DFT results

- AuLaNaP (space group F-43m): r²SCAN density 6.989 g/cm³, mean distance to the nearest neighbour 3.110 Å, lattice constant a 7.182 Å, mean distance from the P site to its 8 nearest neighbours 3.110 Å
- PtB (space group I4/mmm): r²SCAN resistivity at 300 K 8.7 μΩ cm
- 4H-Ge (space group P6<sub>3</sub>/mmc): GGA-PBEsol (remark: without LO-TO splitting) highest zone-center phonon frequency 286 cm⁻¹ [expt.: Ge (diamond cubic, Fd-3m): highest zone-centre phonon = 300.5 cm⁻¹ (300 K, micro-Raman spectroscopy)]
- MoB<sub>2</sub> (space group I4<sub>1</sub>/amd): GGA-PBEsol resistivity times mean free path, ρλ (in the basal plane) 5.374 10⁻¹⁶ Ω m², resistivity times mean free path, ρλ (along c) 10.21 10⁻¹⁶ Ω m², Poisson's ratio (Hill average) 0.274, longitudinal speed of sound in a polycrystal 8.623 km/s, transverse speed of sound in a polycrystal 4.815 km/s, elastic Debye temperature 779.7 K [expt.: MoB2 (phase not stated): Debye temperature = 534 K (calorimetric, low temperature, acoustic modes only convention, low-temperature heat capacity)]
- HfSnS4 (space group P3m1): mTASK calculated band gap 2.29 eV
- ReB<sub>2</sub> (space group R-3m): r²SCAN volume 8.9 Å³ per atom [expt.: ReB2 (P63/mmc): volume = 9.08 Å³/atom (diffraction)]
- BeCaBaSb<sub>2</sub> (space group Cmc2<sub>1</sub>): r²SCAN mean electron effective mass 0.36 electron masses
- MgHgBeSe<sub>3</sub> (space group Imm2): PET-OMat-S (machine-learned potential) bulk modulus 51 GPa
- BiPS<sub>2</sub>I<sub>2</sub> (space group Pm): PET-OMat-S+D3(BJ) (machine-learned potential) formation energy -0.40 eV per atom
- Ga<sub>3</sub>In<sub>2</sub>N<sub>4</sub>Sb (space group R3m): PET-MAD-S 1.6 (machine-learned potential) elastic constant C44 8.82 GPa, Poisson's ratio (Hill average) 0.337
- Al<sub>4</sub>NP<sub>3</sub> (space group Amm2): DFT-LDA formation energy -0.67 eV per atom
- Al<sub>4</sub>PAsSb<sub>2</sub> (space group R3m): HISS calculated smallest direct gap 1.542 eV